Computed values

With DFT-r2SCAN, we obtain for NbMoN (space group Pmn21) an atomic volume of 13 Å³/atom.
With DFT-r2SCAN, we obtain for V4NiPd (space group P2/m, monoclinic) an atomic volume of 13 Å³/atom.
Calculations on PtS (space group P42/m) (+0.75% biaxial strain in the (001) plane) with DFT-HSE06 yield an atomic volume of 17 Å³/atom. Experiment gives unstrained PtS (P42/mmc) a volume of 18.36 Å³/atom (diffraction).
With DFT-r2SCAN, we obtain for Ca2PF (space group Pmmn, orthorhombic) (+2% biaxial strain in the (001) plane) an atomic volume of 22 Å³/atom.
Calculations on NaBaAgHfSe4 (space group I-4, tetragonal) with r2SCAN+rVV10 yield an atomic volume of 29 Å³/atom.
With revPBE0, we obtain for WMoO6 (space group R3m) (at 8 GPa) an atomic volume of 13 Å³/atom.
With DFT-PBEsol, we obtain for Ca2AsSb2 (space group Immm, orthorhombic) an atomic volume of 26 Å³/atom.
With DFT-HSE06, we obtain for Mg4STe3 (space group Amm2, orthorhombic) an atomic volume of 31 Å³/atom.
Calculations on NaCd2AlS4 (space group I-42m, tetragonal) with r2SCAN+rVV10+SOC yield an atomic volume of 24 Å³/atom.
Calculations on Sb2Te3 (space group C2/m) with DFT (LDA) yield an atomic volume of 31 Å³/atom. In experiments on Sb2Te3 (R-3m), the volume is 31.24 Å³/atom (diffraction).
Calculations on La2OsPd (space group Amm2, orthorhombic) with DFT-PBEsol (remark: doubtful: it relaxed to a cell whose proportions differ from the given one's by over 8%) yield an atomic volume of 23 Å³/atom.
Calculations on GeCd2Zn3O6 (space group R3, rhombohedral) with DFT-PBEsol yield an atomic volume of 13 Å³/atom.
With BLYP, we obtain for β-NiMn an atomic volume of 13 Å³/atom. As measured, NiMn (Pm-3m) has a volume of 13.23 Å³/atom (diffraction).
Calculations on BiSbSTeSe (space group Cm, monoclinic) with HSE06+D3(BJ) yield an atomic volume of 27 Å³/atom.
With DFT-r2SCAN, we obtain for phase III nitrate of potash an atomic volume of 15 Å³/atom. Experiment gives it a volume of 15.92 Å³/atom (diffraction).
Calculations on TaNbCrRu (space group P4mm, tetragonal) with DFT-HSE06 yield an atomic volume of 15 Å³/atom.
Calculations on SrAl2Te4 (space group I422, tetragonal) (-2.25% biaxial strain in the (001) plane) with rVV10 yield an atomic volume of 33 Å³/atom.
With DFT-r2SCAN, we obtain for In4AlN5 (space group I-4m2, tetragonal) an atomic volume of 14 Å³/atom.
With HISS, we obtain for NaIn3P2Te2 (space group P-4m2, tetragonal) (-3% biaxial strain in the (001) plane) an atomic volume of 30 Å³/atom.
With DFT-r2SCAN, we obtain for Cu2HgTiTe4 (space group I-42m, tetragonal) an atomic volume of 29 Å³/atom.
With HISS, we obtain for Ti2TaNbCu8 (space group C2/m, monoclinic) (+2% biaxial strain in the (010) plane) an atomic volume of 14 Å³/atom.
Calculations on BaPt2Au4 (space group I4/mmm, tetragonal) with DFT-HSE06 yield an atomic volume of 20 Å³/atom.
With SevenNet-l3i5+D3(BJ) (machine-learned potential), we obtain for LiNbOsPb (space group F-43m, cubic) an atomic volume of 17 Å³/atom.
With DFT-PBEsol, we obtain for Ti4Cr (space group I4/m, tetragonal) (-3% biaxial strain in the (001) plane) an atomic volume of 15 Å³/atom.